[DFT (PBEsol)] Be1 Hg1 S2 (I-42d, #122): Debye temperature from elastic constants = 297.6 K
[PET-OMat-S (machine-learned potential)] ordered In0.125Ga0.875 (I4/mmm, #139) (remark: doubtful: it relaxed to a cell whose proportions differ from the given one's by over 8%): Debye temperature from elastic constants = 170.9 K
[DFT (PBEsol)] Co1 S4 V2 (C2/m, #12): Debye temperature from elastic constants = 584.5 K
[SevenNet-l3i5 (machine-learned potential)] ordered NiZr0.625Ti0.375 (I4/mmm, #139): Debye temperature from elastic constants = 222.0 K
[DFT (PBEsol)] ordered K0.5Rb0.5LiTe (P4mm, #99): Debye temperature from elastic constants = 191.0 K
[DFT (PBEsol)] N1 O5 Sc5 (C2/m, #12): Debye temperature from elastic constants = 769.2 K
[PET-OMAD-S (machine-learned potential)] Al1 As1 Ga3 N3 (Pm, #6): Debye temperature from elastic constants = 488.4 K
[PET-OMat-S (machine-learned potential)] ordered Ba0.75Sr0.25SbH (P1, #1): Debye temperature from elastic constants = 186.0 K
[DFT (PBEsol)] Mg1 Ru5 Y6 (Immm, #71): Debye temperature from elastic constants = 299.5 K
[r2SCAN meta-GGA] Cu4CoSi2S7 (C2) (remark: not the ground state): Debye temperature from elastic constants = 401.6 K
[MACE-MPA-0 (machine-learned potential)] C2 Mn3 Pt1 V2 (Cm, #8): Debye temperature from elastic constants = 452.8 K
[r2SCAN meta-GGA] titanium disilicide (P2_1/m, #11): Debye temperature from elastic constants = 719.6 K [experimental value: TiSi2 (Fddd): Debye temperature 662 K (single crystal, calorimetric, T^3 term of the specific heat)]